Simulation summary

Task: estimate the LDA result for the (110) surface of Fe2CoAu (Pmmm) (4.3 Å film).
Answer: density of states within about 0.2 eV of the Fermi energy 1.163 states/eV per atom and highest spin moment of any atom 2.777 μB

Task: estimate the PET-OMat-S (machine-learned potential) result for NaBiSe2 (No. 160).
Answer: ΔH_f -0.57 eV atom⁻¹

Q: What does LDA give for Al-site Si (site 2 of 2) in Al2B3N5 (No. 160) (1 of 8 replaced) (remark: doubtful)?
A: The net magnetic moment of the simulation cell (spin only) is 0.120 μB and the highest spin moment of any atom is 0.003 μB.

Task: estimate the PBE result for Mg2Ni3P (No. 166).
Answer: a 4.989 Å and unit cell dimension c 10.85 Å
Experiment gives it a = 4.971, c = 10.961 Å (X-ray diffraction).

Task: estimate the PBEsol result for alpha-quartz silica(0001) surface (7.3-Å-thick slab).
Answer: ionization energy 8.50 eV
Experiment gives SiO2 (amorphous) an ionisation energy of 9.4 eV.

Q: What does Stillinger-Weber (force field) give for Cd3Hg3SeS2Te3 (No. 8)?
A: The atomic volume is 29.7 Å^3/atom.

Q: What does PBEsol give for PdNiSi2(100) surface (No. 31) (10.2-Å-thick slab)?
A: The density of states within about 0.2 eV of the Fermi energy is 0.380 states/eV per atom.

Q: What does r²SCAN give for a (001)-oriented film of rubidium borohydride (film thickness ~10 Å, plane indexed on the ordered lattice, Cl replacing the outermost H atoms)?
A: The E_vac − E_CBM is 2.33 eV.

Q: What does PBE give for orthorhombic calcium chloride(010) surface (No. 58) (9.6-Å-thick slab) (remark: doubtful: it includes the strain energy of another functional's geometry)?
A: The surface formation energy is 0.24 J/m².

Task: estimate the PBEsol result for Al-site Ga (14-fold site) in Ni3CuAl4 (No. 166) (25% Ga doping).
Answer: a 4.079 Å, unit cell dimension c 20.00 Å, average bond length at the dopant site (14 nearest neighbors) 2.661 Å and change in average atomic volume 0.193 %

Q: What does PBEsol give for a sheet of TaWTe4 (Cm) (2 layers)?
A: The density of states within about 0.2 eV of the Fermi energy is 0.536 states/eV per atom.

Task: estimate the PBE result for HfNi2Si2 (No. 139) (remark: doubtful: it includes the strain energy of another functional's geometry).
Answer: ΔH_f -0.75 eV atom⁻¹